Calculated properties

1. Ca₆TiS₈ (space group Fm3̄m, no. 225): r2SCAN ρ 2.550 g cm⁻³, average distance from each atom to its closest neighbor 2.664 Å, lattice parameter along the a axis 11.24 Å, mean distance between the titanium site and the 6 closest atoms 2.497 Å
2. SrMg₂Ti₂O₇ (space group Imm2, no. 44): r2SCAN largest Mg–ligand distance in the first coordination shell 2.201 Å
3. MgZn₃Se₃Te (space group R3m, no. 160): r2SCAN theoretical electronic band gap 1.24 eV
4. TiNbSe4 (space group P-3m1): PBEsol+DMFT theoretical electronic band gap 0.00 eV
5. ordered PbS₀.₆Se₀.₄ (space group R3̄m, no. 166), uniaxially strained by -1.5% along [0001]: BEEF-vdW E_strain 1.013 meV per atom, stress along the uniaxial loading direction (positive for tension) -0.716 GPa
6. Mg₂ZnCdSe₄ (space group Cm, no. 8), (010) plane strained biaxially by +2%: r2SCAN theoretical Eg^dir 1.952 eV
7. SnGe4Si7 (space group P3m1): GFN1-xTB (tight binding) bulk modulus B 76 GPa
8. KCrO2 (space group Cmcm): MACE-MPA-0 (machine-learned potential) volume per atom 12.8 Å3/atom [measured: KCrO2 (R-3m): volume = 11.97 Å³/atom (diffraction)]
9. CaIrSn (space group P4/nmm, no. 129), pressurized to 4.5 GPa: r2SCAN lattice parameter along the a axis 4.356 Å, unit cell dimension c 6.923 Å, ρ 8.873 g cm⁻³, average distance from each atom to its closest neighbor 2.795 Å, shortest center-to-vertex distance in the Sn coordination polyhedron 2.664 Å, largest Sn–ligand distance in the first coordination shell 2.664 Å
10. ZrCu₂Ge₂ (space group I4/mmm, no. 139): LDA volume per atom 14.9 Å3/atom
11. CsRbCaCl₂Br₂ (space group I4mm, no. 107): r2SCAN formation enthalpy -2.41 eV atom⁻¹
12. rhombohedral perovskite potassium niobium oxide, (101̄0) plane strained biaxially by +1%: HSE06 theoretical electronic band gap 3.54 eV